crystal  space group  method  remark  volume [Å³ per atom]  measured
NbMoW2  Imm2  OFR2  -  16  -
KBr  R3m  r2SCAN meta-GGA  -  36  KBr (Fm-3m): volume = 35.94 Å³/atom (diffraction)
CuCdHgAlS4  I-4  PET-MAD-S 1.6 (machine-learned potential)  -  22  -
MgY3Ir2  P4/mmm  r2SCAN meta-GGA  -  23  -
ordered In2S1.5Se1.5  C2  r2SCAN meta-GGA  -  24  -
L12 CoPt3  -  r2SCAN meta-GGA  -  14  volume = 14.06 Å³/atom (diffraction)
Ti4NiZn  P4/mmm  SevenNet-0 (machine-learned potential)  doubtful: it relaxed to a cell whose proportions differ from the given one's by over 8%  16  -
WMoTe4  Cmm2  r2SCAN+rVV10  -  26  -